Computed values

- Ba3RhC3N3 (P63/m, no. 176), pressurized to 2 GPa: r²SCAN harmonic average of the effective mass of holes over crystal directions 1.289 m0
- LaClAt2 (R3m, no. 160): r2SCAN+rVV10 E_f -2.05 eV atom⁻¹
- Ba2IrRhBi2F2 (P-4m2, no. 115): vdW-DF-cx electronic DOS in a window of about ±0.2 eV centered on the Fermi energy 0.566 states/eV per atom
- NbWMo4 (Cmmm, no. 65): r²SCAN Debye characteristic temperature from elastic data 427.1 K
- Ta2WSiC4 (P3m1, no. 156), +0.75% (0001) biaxial strain: PET-MAD-S 1.6 (machine-learned potential) volume 12.9 Å³/atom
- MoSi2-type Ti2Pd (I4/mmm): r²SCAN volume 16.0 Å³/atom; vs experiment: volume 16.00 Å³/atom (diffraction)
- Sb2Se2Te (R-3m, no. 166), +2% axial strain in the [0001] direction: r2SCAN+D4 elastic strain energy 0.836 meV atom⁻¹, uniaxial stress (tension positive) 0.487 GPa
- Ti5ZnTl2 (I4/mmm, no. 139): HSE06 electronic DOS in a window of about ±0.2 eV centered on the Fermi energy 0.594 states/eV per atom
- ordered Ti3Al0.5In0.5N (P4/mmm, no. 123): PBEsol optical reflectance for 589 nm light 55.94 %, 589 nm refractive index 4.383, 589 nm extinction coefficient 3.288, 193 nm refractive index 1.375, 193 nm extinction coefficient 2.520
- Tl2RhF6 (Fm-3m, no. 225), -3% axial strain in the [110] direction: PBEsol electronic DOS in a window of about ±0.2 eV centered on the Fermi energy 0.762 states/eV per atom, spin polarization near the Fermi level -88.26 %, maximum local spin moment 0.521 μ_B, elastic strain energy 0.848 meV atom⁻¹, uniaxial stress (tension positive) -0.599 GPa
- Sn5Ge2Si3 (Imm2): PBEsol volume 27.4 Å³/atom
- Hf2Sn3S10 (C2/m, no. 12): MS-PBEl conduction-band effective mass 0.60 m0
- Pd2In3Bi (Fmm2): HSE06 (remark: without LO-TO splitting) highest optical phonon frequency at Γ 182 cm⁻¹
- SrMnP (P4/nmm, no. 129), pressurized to 4.5 GPa: HSE06 (remark: doubtful: the cell isn't fully relaxed) calculated band gap 0.00 eV
- cubic perovskite CaNbO3 (Pm-3m): HSE06 electronic DOS in a window of about ±0.2 eV centered on the Fermi energy 0.201 states/eV per atom
- Sc2O3 (scandium oxide) (R-3c, no. 167): HSE06 calculated band gap 6.04 eV; vs experiment: Sc2O3 (Ia-3): band gap 6.0 eV (approximate)
- NaSrRhF6 (P312, no. 149): HSE06 (remark: doubtful) conduction-band effective mass 4.13 m0
- Ba2UAg2S5 (C2/m, no. 12): PET-OMat-S+D3(BJ) (machine-learned potential) volume 24.8 Å³/atom
- B2Al3As4Sb (Imm2, no. 44): r²SCAN E_f -0.12 eV atom⁻¹
- Cd4PbTe5 (R-3m), at 1.5 GPa: r²SCAN unit-cell edge length a 4.316 Å, cell length c 53.03 Å, ρ_calc 7.539 g/cm³, average nearest-neighbor distance 3.031 Å, shortest bond length from Cd to its first coordination sphere 3.004 Å, largest Cd–ligand distance in the first coordination shell 3.047 Å
- Se (selenium) (P-1, no. 2), pressurized to 1 GPa: r2SCAN+D3(BJ) E_onset (α = 10 μm⁻¹) 1.850 eV, optical reflectance for 589 nm light 34.64 %, 589 nm refractive index 3.644, 589 nm extinction coefficient 0.857, 193 nm refractive index 1.728, 193 nm extinction coefficient 1.178; vs experiment: Se (amorphous, glassy) at ambient pressure: refractive index 2.78 (at 589.3 nm)
- Au3Ag6In2 (C2/m, no. 12): MACE-MPA-0 (machine-learned potential) (remark: without LO-TO splitting) highest optical phonon frequency at Γ 133 cm⁻¹
- Ta2Cr3C2N3 (P3m1, no. 156), -2.25% (0001) biaxial strain: r²SCAN calculated band gap 0.00 eV
- Zr4Pd4In2BiSb (I-4, no. 82): PBEsol+DMFT maximum long-time d-shell magnetic moment in the paramagnetic phase 0.000 μ_B, largest instantaneous d-shell magnetic moment 0.801 μ_B
- V3W5 (Im-3m, no. 229), -2.4% axial strain in the [111] direction: PBEsol volume 14.5 Å³/atom
- W2RuNi (P4/mmm, no. 123): PET-OMat-S (machine-learned potential) E_f 0.01 eV atom⁻¹
- Cu2NiSn (R3m, no. 160): MS1 electronic DOS in a window of about ±0.2 eV centered on the Fermi energy 0.414 states/eV per atom
- BaIn4Bi2 (C2/m, no. 12): PBEsol E_f -0.25 eV atom⁻¹
- Hf4InC2Sb (P-6m2, no. 187), pressurized to 5 GPa: PBEsol (remark: doubtful: the average over energy may be far from the value at the Fermi level itself, and can even change the other way) electronic DOS in a window of about ±0.2 eV centered on the Fermi energy 0.319 states/eV per atom
- BaSrTiRuO6 (F-43m, no. 216), +1.5% axial strain in the [111] direction: PBEsol electronic DOS in a window of about ±0.2 eV centered on the Fermi energy 0.281 states/eV per atom, spin polarization near the Fermi level -50.84 %, maximum local spin moment 1.135 μ_B, elastic strain energy 2.080 meV atom⁻¹, uniaxial stress (tension positive) 3.664 GPa
- Mg3Hg3Se2Te4 (P3m1, no. 156): MACE-MPA-0 (machine-learned potential) C44 11.54 GPa, Poisson's ratio (Hill) 0.334, polycrystalline P-wave velocity 3.050 km s⁻¹, transverse sound velocity vt of the polycrystalline aggregate 1.523 km s⁻¹, Debye characteristic temperature from elastic data 158.0 K
- NiAgCuAl (Pmmm, no. 47): PBEsol+SOC electronic DOS in a window of about ±0.2 eV centered on the Fermi energy 0.435 states/eV per atom